How well do first-principles methods describe LiGeNbO5 (Pnma)?

Volume
- calculated, PET-OMAD-S (machine-learned potential): 12.26 Å³/atom
- calculated, r2SCAN+rVV10: 12.12 Å³/atom
- calculated, r2SCAN: 12.25 Å³/atom
- calculated, PBE: 12.65 Å³/atom
- calculated, SevenNet-l3i5 (machine-learned potential): 12.84 Å³/atom
- expt.: 12.18 Å³/atom (diffraction)

Electronic dielectric constant
- calculated, r2SCAN shifted to the HSE06 gap: 3.64
- calculated, HSE06: 3.53
- calculated, r2SCAN: 3.72
- expt.: 4.38 (single crystal, along a, polarized IR reflectance)